{"compound": "InGa2TeSe2", "space_group": "P3m1", "system": "-1% biaxial strain in the (0001) plane", "method": "PET-OMAD-S+D3(BJ) (machine-learned potential)", "volume per atom [Å^3/atom]": 25.6}
{"compound": "C4CrHfNb2", "space_group": "C2/m", "method": "GGA-PBEsol", "density of states N(E) averaged over approximately EF ± 0.2 eV [states/eV per atom]": 0.377, "degree of spin polarisation around EF [%]": 11.40, "maximum local spin moment [μ_B]": 1.829}
{"compound": "MnO6Y2Zn", "space_group": "C2/m", "system": "spins ferromagnetic", "method": "r2SCAN meta-GGA", "magnetic moment per atom [Bohr magnetons per atom]": 0.30}
{"compound": "AlAs2Ga3N2", "space_group": "Pm", "system": "-2% biaxial strain in the (001) plane", "method": "GGA-PBEsol", "density of states N(E) averaged over approximately EF ± 0.2 eV [states/eV per atom]": 0.070, "strain-induced change in total energy [meV/atom]": 6.917, "average in-plane stress (σxx + σyy)/2 (tensile > 0) [GPa]": -3.299}
{"compound": "Ge5Se7", "space_group": "C2/m", "system": "+1% uniaxial strain along [100]", "method": "r2SCAN meta-GGA", "longest center-to-vertex distance in the Ge coordination polyhedron [angstrom]": 3.323, "mean transverse strain ε_trans [%]": -0.279}
{"compound": "YCoIn5", "space_group": "P4/mmm", "system": "+2.4% uniaxial strain along [001]", "method": "BLYP", "volume per atom [Å^3/atom]": 24.6}
{"compound": "C3I6", "space_group": "P-1", "method": "sX-LDA", "calculated bandgap energy [eV]": 1.27}
{"compound": "CSiZr2", "space_group": "P6_3/mmc", "method": "HSE06 hybrid DFT", "volume per atom [Å^3/atom]": 16.0}
{"compound": "anti-La2O3-type magnesium nitride", "system": "+1.5% biaxial strain in the (11-20) plane", "method": "HSE06 hybrid DFT", "calculated min. direct gap [eV]": 2.700, "directionally averaged hole effective mass (harmonic mean) [mₑ]": 0.457, "strain-induced change in total energy [meV/atom]": 3.337, "average in-plane stress (σxx + σyy)/2 (tensile > 0) [GPa]": 3.079, "experiment": "unstrained Mg3N2 (Ia-3): band gap 2.8 eV"}
{"compound": "CdCu2SeSnTe3", "space_group": "Cm", "system": "-1% uniaxial strain along [100]", "method": "HSE06 hybrid DFT", "calculated min. direct gap [eV]": 0.599}
{"compound": "Nb3MoCo3Al", "space_group": "P-6m2", "method": "vdW-DF-C09", "density of states N(E) averaged over approximately EF ± 0.2 eV [states/eV per atom]": 0.837}
{"compound": "Co2NiSc4Zn", "space_group": "R-3m", "system": "+3% uniaxial strain along [1-100]", "method": "HSE06 hybrid DFT", "density of states N(E) averaged over approximately EF ± 0.2 eV [states/eV per atom]": 0.523, "strain-induced change in total energy [meV/atom]": 6.223, "uniaxial stress (tension positive) [GPa]": 4.069}
{"compound": "AgCa2Cl6Li", "space_group": "R3", "method": "LAK", "photon energy at which the absorption coefficient reaches 10 μm⁻¹ [eV]": 5.844, "reflectance at 589 nm [%]": 7.647, "refractive index at 589 nm": 1.764, "optical extinction coefficient at a wavelength of 589 nm": 0.000, "refractive index at 193 nm": 2.149, "optical extinction coefficient at a wavelength of 193 nm": 0.298}
{"compound": "CuNb", "space_group": "Pm-3m", "method": "WC", "volume per atom [Å^3/atom]": 14.8}
{"compound": "FeIr6Ti", "space_group": "P-6m2", "method": "GGA-PBEsol", "remark": "not the ground state", "polycrystalline shear wave velocity [km/s]": 2.952, "elastic-constant Debye temperature TD [K]": 408.8}
{"compound": "AlKSeTe", "space_group": "Cc", "method": "HSE06 hybrid DFT", "calculated bandgap energy [eV]": 3.39}